Simulation summary

Formula  Space group  Case  Method  Largest spin moment on one atom [μB]  experiment
Pb4CrBi3O13  R3m  -  PBE+U  2.900  -
LiMnRhO4  Imma  -2% uniaxial strain along [100]  r2SCAN meta-GGA  2.870  -
MnBi2Te4  -  two-dimensional (2D) nanosheet, biaxial strain ε∥ = +0.8%  PBE+U  4.505  -
CrTaO4 (chromium(III) tantalate)  Cmmm  biaxially strained by -3% in the (001) plane  GGA-PBEsol  2.646  -
ZrRuN2  P4/mmm  on the lattice of ZrCrN2  HSE06 hybrid DFT  0.238  -
rhombohedral chromic bromide  -  -  r2SCAN meta-GGA  2.991  ordered moment 2.83 μB (rhombohedral BiI3 type, for Cr, polarized neutron diffraction)
Ni9Al2Ge  P4/mmm  -  GGA-PBEsol  0.234  -
Pb2FeNbO6  Fm-3m  magnetic ordering: ferromagnetic  HSE06 hybrid DFT  0.848  PbFe0.5Nb0.5O3 (alloy, rhombohedral perovskite, R3): ordered moment 0.8 μB (polycrystal, for Fe, 77 K, neutron diffraction)